Simulation summary

HfPt5 (Cmmm) was studied in DFT (PBEsol), where its volume equals 15.6 A^3/atom.
Within DFT (PBEsol), clausthalite (PbSe) (+1.2% (110) biaxial strain) is found to have a volume of 28.8 A^3/atom. In the lab, unstrained PbSe (Fm-3m) shows a volume of 28.45 Å³/atom (120 K, diffraction).
WRu3Al2 (P4/mmm, #123) was studied in hybrid DFT (HSE06), where its DOS within ~0.2 eV of EF equals 0.283 states/eV per atom, its G_VRH equals 129.9 GPa, its Young's modulus E in the Hill approximation equals 331.9 GPa, its C11 equals 387.6 GPa, its C12 equals 175.6 GPa and its C13 equals 169.2 GPa.
AuAl (Pm-3m, #221) (same cell size and shape as PdAl) was studied in optB88-vdW (remark: without LO-TO splitting), where its highest optical phonon frequency at Γ equals 214 cm-1.